Calculated properties

Task: estimate the GGA-PBEsol result for rock-salt silver chloride.
Answer: arithmetic mean of the Voigt and Reuss shear moduli 7.78 GPa, isotropic Young's modulus in the Voigt–Reuss–Hill (VRH) scheme 22.33 GPa, elastic modulus C11 77.87 GPa, elastic modulus C12 46.17 GPa and elastic modulus C44 4.62 GPa
Measurements on AgCl (Fm-3m) find a shear modulus of 8.03 GPa (isotropic average of measured elastic constants), a Young's modulus of 19.98 GPa (face centered cubic), a C11 of 59.85 GPa (NaCl type, single crystal, 300 K), a C12 of 36.11 GPa (NaCl type, single crystal, 300 K, adiabatic) and a C44 of 6.25 GPa (single crystal, 293 K, ultrasonic).